First-principles data

formula  space group  system  measured  method  volume [Å³ per atom]
Pt2Au  P-3m1  -  -  SevenNet-l3i5 (machine-learned potential)  17
Cd$_4$CoSe$_5$  R3m, no. 160  at p = 2 GPa  -  MACE-MPA-0 (machine-learned potential)  27
Cd₂Hg₂SeSTe₂  #25  -1.5% biaxial strain in the (010) plane  -  Stillinger-Weber (force field)  29
BaSrGe2O6  P4/mmm  -  -  rigid-ion Morse (force field)  12
SnGeSi2O8  P1  -  -  rigid-ion Morse (force field)  18
TiO2(B)  C2/m  -0.75% biaxial strain in the (100) plane  unstrained TiO2 (P42/mnm): volume = 10.40 Å³/atom (diffraction)  MACE-MPA-0 (machine-learned potential)  12
ZrTi$_5$  P$\bar{6}$m2, no. 187  at p = 5 GPa  -  MACE-MPA-0 (machine-learned potential)  18
W$_2$NbCN$_2$  Pm, no. 6  -  -  rVV10  12
PtInAl  F$\bar{4}$3m, no. 216  -  -  DFT-PBE  20
low quartz (SiO$_2$)  -  biaxially strained by +0.8% in the (0001) plane  unstrained SiO2 (P3221): volume = 12.55 Å³/atom (diffraction)  PET-OMat-S (machine-learned potential)  13
Sn$_3$In$_2$O$_6$  I4/mmm, no. 139  -  -  DFT-r2SCAN  16
face-centered cubic Au  -  uniaxial strain ∥ [001]: -1.6%  unstrained Au (Fm-3m): volume = 16.88 Å³/atom (293 K, diffraction)  EAM (force field)  17
TaTe2  P63/mmc  -  TaTe2 (C2/m): volume = 26.32 Å³/atom (diffraction)  r²SCAN+rVV10  27
CdZn$_2$O$_3$  Cm, no. 8  biaxially strained by +2.4% in the (001) plane  -  DFT-PBEsol  14
S  R$\bar{3}$m, no. 166  -  S (Fddd): volume = 25.52 Å³/atom (diffraction)  PBE+D3(BJ)  16
CsN2  I4/mmm  -  -  PET-OMAD-S (machine-learned potential)  25
PbZnSSe  Pmm2, no. 25  -  -  DFT-PBE  26
CoPdNi$_2$Ge$_4$  Pm, no. 6  -  -  DFT-PBE  14
Ge3Si3N8  R3  -1.2% uniaxial strain along [0001]  -  MACE-MPA-0 (machine-learned potential)  11
InGaSb2  P3m1  at 2 GPa  -  DFT-PBEsol  30
MoSeTe  P-6m2  +2.25% uniaxial strain along [1-100]  -  MACE-MPA-0+D3(BJ) (machine-learned potential)  23
BiCu$_3$S$_3$  R$\bar{3}$, no. 148  biaxially strained by +1.6% in the (0001) plane  unstrained BiCu3S3 (P212121): volume = 19.26 Å³/atom (diffraction)  DFT-PBE  20
SiC$_7$  P$\bar{4}$3m, no. 215  -  -  DFT-PBE  7
Mo$_3$TaS$_6$Se$_2$  P3m1, no. 156  -  -  PBE+D3(BJ)  18
Mn3Sn  P63/mmc  spins alternating (0001) planes  -  DFT-PBEsol  13
2H-ScCuO2  P63/mmc  -2.4% biaxial strain in the (10-10) plane  unstrained ScCuO2 (P63/mmc): volume = 12.77 Å³/atom (50 K, diffraction)  PET-OMat-S+D3(BJ) (machine-learned potential)  12
ScAlN2  P4/mmm  -  -  DFT-r2SCAN  10
AuHg$_3$  Pm$\bar{3}$m, no. 221  -  -  DFT-PBEsol  21
Ge$_3$Si  P$\bar{6}$m2, no. 187  -  -  DFT-PBEsol  22
wurtzite BeS  P6$_3$mc, no. 186  -  -  DFT-PBEsol  14
TiTaCoAl3  Amm2  -  -  vdW-DF-cx  15
Zr$_2$VN$_3$  P$\bar{3}$m1, no. 164  -  -  PET-OMat-S (machine-learned potential)  11